Simulation summary

tetragonal Sc-Ru-Zn-Cu compound Sc$_{8}$Ru$_{2}$ZnCu (No. 139) / BEEF-vdW / calculated band gap: 0.00 eV
tetragonal gold tantalum telluride Au$_{3}$TaTe$_{4}$ (No. 111), (001)-plane biaxial strain: -1% / r²SCAN-L / density of states within about 0.2 eV of the Fermi level: 0.083 states/eV per atom
hexagonal niobium aluminum nitride Nb$_{3}$AlN$_{2}$ (No. 194) / SevenNet-l3i5 (machine-learned potential) / shear modulus (Hill average): 66.47 GPa / Young's modulus (Hill average): 177.0 GPa / elastic constant C11: 238.4 GPa / elastic constant C12: 125.1 GPa / elastic constant C13: 150.8 GPa / elastic constant C33: 247.8 GPa
orthorhombic scandium titanium niobium silicide ScTiNb$_{2}$Si$_{2}$ (No. 46) / r²SCAN / calculated band gap: 0.00 eV
orthorhombic Br$_{3}$F (No. 36), at a pressure of 2 GPa / HSE06+D3 / calculated smallest direct gap: 2.990 eV / hole mass (harmonic mean over directions): 1.915 m_e
Zr4MoN5 (R-3m) / PET-OMat-S (machine-learned potential) / lowest optical phonon at the zone centre (negative if imaginary): 101.9 cm⁻¹
cubic tantalum disulphide (No. 205) / TM (remark: doubtful: it includes the strain energy of another functional's geometry) / energy relative to the R-3m structure: 449.2 meV/atom
monoclinic zirconium molybdenum tungsten nitride Zr$_{6}$MoWN$_{12}$ (No. 8), +1% uniaxial strain parallel to [010] / GGA-PBEsol / energy relative to the unstrained cell: 1.168 meV/atom / uniaxial stress, positive in tension: 3.217 GPa
CrPt6Cu (I4/mmm) / r²SCAN / calculated band gap: 0.00 eV
trigonal Mn-Fe-Co-Pd compound MnFe$_{2}$Co$_{4}$Pd$_{2}$ (No. 156) / GGA-PBEsol / density of states within about 0.2 eV of the Fermi level: 1.283 states/eV per atom / spin polarisation near the Fermi level: -36.62 % / largest spin moment on one atom: 2.657 μB
trigonal Cd-La-Au-Zn compound CdLaAu$_{2}$Zn$_{2}$ (No. 164), +1.5% uniaxial strain parallel to [11-20] / r²SCAN / density of states within about 0.2 eV of the Fermi level: 0.511 states/eV per atom / energy relative to the unstrained cell: 1.487 meV/atom / uniaxial stress, positive in tension: 1.486 GPa
trigonal cobalt gallium selenide Co$_{2}$Ga$_{2}$Se$_{5}$ (No. 164), at a pressure of 1.5 GPa / v2-sregTM (remark: doubtful) / density of states within about 0.2 eV of the Fermi level: 0.236 states/eV per atom
SrTaNO2 (Pmc21), +1% uniaxial strain along [010] / HSE / volume: 13.3 Å³ per atom
cubic thallium monofluoride (No. 225) / HSE / calculated smallest direct gap: 2.985 eV
orthorhombic Ca-Mg-Ru compound Ca$_{2}$MgRu$_{2}$ (No. 71) / PET-OMat-S (machine-learned potential) (remark: without LO-TO splitting) / highest zone-center phonon: 321 cm⁻¹
orthorhombic ordered Si$_{0.5}$Ge$_{0.375}$Sn$_{0.125}$ (No. 25), (010)-plane biaxial strain: +3% / GFN1-xTB (tight binding) / lowest optical phonon at the zone centre (negative if imaginary): 50.52 cm⁻¹
Ta4SiC2P (P-6m2) / r²SCAN / density of states within about 0.2 eV of the Fermi level: 0.239 states/eV per atom
trigonal Ru-Rh-Co compound RuRhCo (No. 156) / TM / density of states within about 0.2 eV of the Fermi level: 0.985 states/eV per atom / spin polarisation near the Fermi level: -9.87 % / largest spin moment on one atom: 1.881 μB
tetragonal Ca-Co-Pb compound CaCo$_{2}$Pb$_{2}$ (No. 139) / MS0 / density of states within about 0.2 eV of the Fermi level: 0.367 states/eV per atom
orthorhombic Pt-Co compound PtCo$_{3}$ (No. 44) / r²SCAN / density of states within about 0.2 eV of the Fermi level: 0.791 states/eV per atom / mean Fermi velocity: 3.754 10⁵ m/s / spin polarisation near the Fermi level: -62.91 % / largest spin moment on one atom: 1.999 μB / orbital moment of the most magnetic element: 0.085 μB
hexagonal zirconium monosulfide (No. 186) / GFN1-xTB (tight binding) / volume: 24.1 Å³ per atom; vs experiment: ZrS (P4/nmm): volume 19.88 Å³/atom (diffraction)
cubic Cr-Rh compound CrRh$_{3}$ (No. 221), (001)-plane biaxial strain: +2% / PBEsol+DMFT / largest lasting moment of a d shell in the paramagnet: 1.790 μB / largest instantaneous moment of a d shell: 2.716 μB / mass enhancement of the quasiparticles: 2.609
Zr$_{2}$GeC MAX phase / r²SCAN+SOC / volume: 16.6 Å³ per atom
Ni5Ir (P4/mmm) / r²SCAN / magnetic moment: 0.70 μB per atom